Calculated properties

| Compound | Space group | System | measured | Theory | Result |
|---|---|---|---|---|---|
| LiInO2 | I41/amd | - | a = 4.316, c = 9.347 Å (tetragonal, α-LiFeO2 type, X-ray diffraction) | PBEsol | a-axis lattice constant 4.339 Å; lattice constant c 9.269 Å; density 5.852 g/cc; avg. NN distance r_NN 2.174 Å; shortest bond length from In to its first coordination sphere 2.174 Å; longest In bond length in the first coordination shell 2.179 Å |
| AgPd2Ca2 | Immm | - | - | PBEsol | a-axis lattice constant 4.472 Å; unit-cell parameter b 5.673 Å; lattice constant c 8.374 Å; density 6.266 g/cc; avg. NN distance r_NN 2.768 Å |
| AlB2-type zirconium diboride | P6/mmm | at 10 gigapascals | ZrB2 (P6/mmm) at ambient pressure: density = 6.08 g/cm³; ZrB2 (hexagonal, P6/mmm) at ambient pressure: a = 3.2, c = 3.5 Å | PBEsol | a-axis lattice constant 3.120 Å; lattice constant c 3.460 Å; density 6.426 g/cc; avg. NN distance r_NN 2.033 Å; shortest bond length from B to its first coordination sphere 1.801 Å; longest B bond length in the first coordination shell 1.801 Å |
| titanium mononitride (TiN) | - | at 6 gigapascals | TiN (Fm-3m) at ambient pressure: density = 5.43 g/cm³ (theoretical density); TiN (fcc, Fm-3m) at ambient pressure: a = 4.24 Å (bulk) | PBEsol | a-axis lattice constant 4.177 Å; density 5.639 g/cc; avg. NN distance r_NN 2.089 Å; shortest bond length from N to its first coordination sphere 2.089 Å; longest N bond length in the first coordination shell 2.089 Å; volume change -1.901 % |
| Pd5Ca | P6/mmm | - | a = 5.147, c = 4.224 Å (diffraction) | PBEsol | a-axis lattice constant 5.257 Å; lattice constant c 4.385 Å; density 9.052 g/cc; avg. NN distance r_NN 2.709 Å |
| lithium antimonide (Li3Sb) | Fm-3m | -1.5% [111] uniaxial strain | unstrained Li3Sb (Fm-3m): a = 6.572 Å (powder); unstrained Li3Sb (β, BiF3 type, Fm-3m): density = 3.34 g/cm³ (X-ray density) | r2SCAN | a-axis lattice constant 6.500 Å; density 3.449 g/cc; avg. NN distance r_NN 2.785 Å; shortest bond length from Sb to its first coordination sphere 2.784 Å; longest Sb bond length in the first coordination shell 2.825 Å; mean transverse normal strain 0.037 % |
| AlBN2 | R3m | - | - | PBEsol | a-axis lattice constant 2.847 Å; lattice constant c 14.01 Å; density 3.333 g/cc; avg. NN distance r_NN 1.642 Å |
| wurtzite silicon carbide | - | +2.4% [0001] uniaxial strain | unstrained SiC (2H wurtzite, P63mc): density = 3.2 g/cm³ (single crystal, X-ray density, X-ray diffraction); unstrained SiC (α, hexagonal, P63mc): a = 3.082, c = 5.039 Å | PBEsol | a-axis lattice constant 3.072 Å; lattice constant c 5.172 Å; density 3.151 g/cc; avg. NN distance r_NN 1.890 Å; shortest bond length from C to its first coordination sphere 1.890 Å; longest C bond length in the first coordination shell 1.932 Å |